First-principles data

crystal	symmetry	system	expt.	theory	remark	result
Fe4Co	C2/m	(100) surface, 10.4 Å film	-	DFT (PBEsol)	doubtful	vacuum work function 4.69 eV
orthorhombic BaI2	Pnma	(001) surface, 5.3 Å film	-	DFT (PBEsol)	-	surface formation energy 0.09 J/m2
ordered Hf₀.₅Ti₀.₅Si(100) slab	Pmn2₁	5.5 Å film	-	PW91	-	mean density of states in a window of roughly ±0.2 eV centred on E_F 0.531 states/eV per atom
1T-TaS2	P-3m1	sheet, 1 layer	-	PBE+D3(BJ)	-	average nearest-neighbor distance 2.471 Å; distance between the outermost atomic planes 3.083 Å; lattice parameter a 3.344 Å
AlN	Fm-3m	Se substituting for N, 1 in 16	undoped AlN (P63mc): band gap 6.02 eV	PBE+D4	-	calculated largest E_g near the Fermi energy 3.013 eV; calculated energy separation between the highest filled and lowest empty states 0.000 eV
HfPdSi	Pnma	-	a = 6.57, b = 3.874, c = 7.565 Å (diffraction, on the paper's own axes)	DFT (PBEsol)	-	lattice parameter a 6.531 Å; length of lattice vector b 3.842 Å; length of lattice vector c 7.523 Å
FeNi₆Sb	P4/mmm	V(Ni)⁰ defect (next to 4 Fe and 8 Ni), 32-atom cell, from the pure elements	-	MS2	doubtful: it includes the strain energy of another functional's geometry	ΔE_f 1.98 eV
N₃Ti₂Zr	P-3m1	-	-	DFT (PBEsol)	-	mean density of states in a window of roughly ±0.2 eV centred on E_F 0.356 states/eV per atom
ordered In₀.₅GaAl₀.₅O₃	R3	In(Al)⁰ defect, 40-atom cell	-	HSE06@PBE	-	calculated largest E_g near the Fermi energy 4.252 eV; calculated energy separation between the highest filled and lowest empty states 4.252 eV
CoNiSi₂Ti(100) slab	I-4m2	3.6 Å film	-	DFT (LDA)	doubtful: it includes the strain energy of another functional's geometry	surface formation energy 2.46 J/m2
C₂Hf₂N₃Zr₃	Immm	-	-	DFT (PBEsol)	-	formation energy -1.62 eV atom⁻¹
Sc₂Te₃	R-3m	-	-	hybrid DFT (HSE06)	-	calculated band-gap energy 0.82 eV
AsBiS₂Sb₂Te₄	Cm	-	-	PBE+D3(BJ)	-	mass density 6.368 g/cm^3; average nearest-neighbor distance 2.742 Å; lattice parameter a 19.76 Å; length of lattice vector b 4.111 Å; length of lattice vector c 7.117 Å; cell angle beta (conventional cell) 96.15 °
Sn9Pb3O16	C222	-	-	MACE-MPA-0 (machine-learned potential)	-	incompressibility 44 GPa
Ca₂O₆RuTi	P4/mmm	-	-	r2SCAN+rVV10	doubtful: it includes the strain energy of another functional's geometry	formation energy -2.76 eV atom⁻¹
ordered Ga₂Te₀.₅S₁.₅Se	P1	-	-	DFT (PBEsol)	-	hole effective mass (harmonic mean over directions) 0.366 m0; Ga₂S₂Se–Ga₂Te₂Se mixing energy (Cc endmembers as reference) 18.79 meV per atom
β-Cl₂Mg	-	freestanding sheet, 4 layers	-	rVV10	-	ionization potential 8.13 eV
SSbTeV₂	P2₁/m	-	-	MACE-MPA-0 (machine-learned potential)	doubtful: it relaxed to a cell whose proportions differ from the given one's by over 8%	cell volume per atom 21.4 Å^3/atom
BiS₂SbTe	-	freestanding sheet	-	DFT (r2SCAN)	-	electron affinity (EA) 4.82 eV
NiSiV(110) slab	F-43m	9.6 Å film	-	DFT (PBEsol)	doubtful	mean density of states in a window of roughly ±0.2 eV centred on E_F 0.737 states/eV per atom
CoSiV	F-43m	-	CoSiV (Pnma): volume 12.23 Å³/atom (293 K, diffraction)	DFT (r2SCAN)	-	cell volume per atom 13.0 Å^3/atom
SnSiO4	C2221	(110) surface, 15.8 Å film	-	DFT (PBE)	-	ionization potential 8.25 eV
ordered Na₁.₇₅Li₀.₂₅O	P-43m	-	-	DFT (PBE)	-	formation energy -1.26 eV atom⁻¹
ordered Sn₀.₀₆₂₅Ge₀.₀₆₂₅Si₀.₈₇₅	Amm2	-	-	GFN1-xTB (tight binding)	-	cell volume per atom 22.6 Å^3/atom